Compound; Space group; System; Theory; Result; experiment
SnGeSb2Te5; Cm, No. 8; (010) face, 6.2 Å thin film; HSEsol; ionisation energy 4.86 eV; -
CrTiZrN3; Imm2, No. 44; (010) face, 8.8 Å thin film; DFT (PBE); magnetization M 0.39 μB per atom; -
Cd6S3Te2Se; P31m, No. 157; -; PET-OMat-S (machine-learned potential); "polycrystalline transverse sound velocity 1.674 km/s; Debye temperature derived from elastic moduli 180.4 K"; -
ε-triiron nitride; -; -; r2SCAN meta-GGA; "mean density of states in a window of roughly ±0.4 eV centred on EF 0.683 states/eV per atom; spin polarisation near the Fermi level -31.23 %; highest spin moment of any atom 2.511 μB"; ordered moment = 2 μB (powder, for Fe, SQUID magnetometry)
alpha-cristobalite silicon dioxide; -; -; DFT (PBE); atomic volume 15.3 A^3/atom; volume = 14.11 Å³/atom (10 K, diffraction)
rock-salt lanthanum monoselenide; Fm-3m, No. 225; (001) face, 9.2 Å thin film; PET-OMAD-S (machine-learned potential); surface energy γ 0.45 J/m²; -
IrCoSi2; P21, No. 4; (001) face, 13.7 Å thin film; PET-OMat-S (machine-learned potential); surface energy γ 1.40 J/m²; -
LiCo3Fe3SiGe3; R3m; -; PET-OMat-S (machine-learned potential); bulk elastic modulus 148 GPa; -